Calculated properties

1. SnGe4Si (C2), neutral Sn vacancy, 24-atom cell, from the pure elements: DFT-PBE (remark: doubtful: it includes the strain energy of another functional's geometry) formation enthalpy 1.68 eV
2. HfZrSe$_4$ (P2$_1$/m): HSE03 calculated band-gap energy 0.59 eV
3. Cu$_4$TiS$_4$ (001) (I-42m), 10.5-Å-thick slab: DFT-PBEsol calculated band-gap energy 0.85 eV
4. CoNiCu (100) (Imm2), 4.9-Å-thick slab: DFT-PBEsol vacuum work function 4.53 eV
5. orthorhombic NiGe (Pnma), (010) surface, 8.7 Å film: DFT-PBE density of states N(E) averaged over approximately E$_F$ ± 0.4 eV 0.545 states/eV per atom
6. CoAgCu$_2$ (11-20) (P-6m2), 5.2-Å-thick slab: MACE-MPA-0 (machine-learned potential) surface energy per unit area 1.15 J/m2
7. InGa$_5$As$_6$ (Pmm2), Al replacing Ga (Al$_{Ga}$) (site 1 of 3), substituted fraction x = 1/10: HSE06@PBE calculated widest band gap in the vicinity of the Fermi level 1.001 eV, calculated E$_{LUMO}$ − E$_{HOMO}$ 1.001 eV
8. Sr2Pb3 (P4/mbm), (100) surface, 16.9 Å film: DFT-PBE calculated band-gap energy 0.00 eV
9. GaAlNAs (11-20) (P3m1), 7.0-Å-thick slab: DFT (LDA) (remark: doubtful: it includes the strain energy of another functional's geometry) surface energy per unit area 0.21 J/m2
10. wurtzite GaAs, Ge replacing Ga (Ge$_{Ga}$), substituted fraction x = 1/24: DFT (LDA) lattice parameter along the a axis 3.961 Å, c 6.514 Å, mean dopant-site bond length (CN = 4) 2.469 Å, ΔV/V (per-atom volumes) 0.836 %
11. Ti$_2$CN (R-3m), P replacing N (P$_{N}$), with 14.3% phosphorus: DFT-PBE density of states N(E) averaged over approximately E$_F$ ± 0.4 eV 0.332 states/eV per atom
12. HfNbCN (R3m), Bi replacing Nb (Bi$_{Nb}$), substituted fraction x = 1/7: DFT-PBE density of states N(E) averaged over approximately E$_F$ ± 0.4 eV 0.294 states/eV per atom
13. quartz (SiO$_2$) (P3$_2$21): DFT-PBEsol lattice parameter along the a axis 4.958 Å, c 5.453 Å [experiment: a = 4.913, c = 5.404 Å (quartz (low, below 573 C))]
14. In$_3$PAsSb (010) (Imm2), 6.5-Å-thick slab: PET-MAD-S 1.6 (machine-learned potential) surface energy per unit area 0.59 J/m2
15. Ga$_2$TeSe (R3m), 2D sheet, 1-layer-thick film: HSE06@PBE (remark: doubtful) CBM depth below vacuum 3.88 eV
16. TiSiC$_2$ (11-20) (P6$_3$mc), 8.0-Å-thick slab: hybrid DFT (HSE06) CBM depth below vacuum 3.08 eV
17. Al$_3$B$_2$P$_5$ (Cm), C replacing P (C$_{P}$) (next to 1 Al and 3 B), substituted fraction x = 1/15: DFT-PBE calculated E$_{LUMO}$ − E$_{HOMO}$ 0.000 eV
18. orthorhombic OsB2 (Pmmn), (100) surface, 4.3 Å film: DFT-PBE density of states N(E) averaged over approximately E$_F$ ± 0.2 eV 0.428 states/eV per atom
19. trigonal Se (P3221): r2SCAN+D3(BJ) lattice parameter along the a axis 4.325 Å, c 5.022 Å [experiment: a = 4.366, c = 4.954 Å (powder, X-ray diffraction reference card)]
20. Al$_2$Ga$_4$P$_2$As$_3$Sb (Cm): GFN1-xTB (tight binding) V/N 23.4 A^3/atom
21. Cd5S3SeTe (R3m): DFT-PBE (remark: doubtful: it includes the strain energy of another functional's geometry) ΔH$_f$ -0.57 eV atom⁻¹
22. Mo4Se4TeS3 (Cm), neutral S vacancy (site 3 of 3), 24-atom cell, from the pure elements: PBE+D3(BJ) formation enthalpy 3.44 eV
23. Mg$_3$Ag$_2$Te$_4$ (P-43m), Se replacing Te (Se$_{Te}$), substituted fraction x = 1/16: DFT-PBEsol substitution energy E$_{sub}$ -0.53 eV
24. Cr$_2$MnO$_4$ (I4$_1$/amd), Al replacing Mn (Al$_{Mn}$), substituted fraction x = 1/4: DFT-PBEsol substitution energy E$_{sub}$ -1.98 eV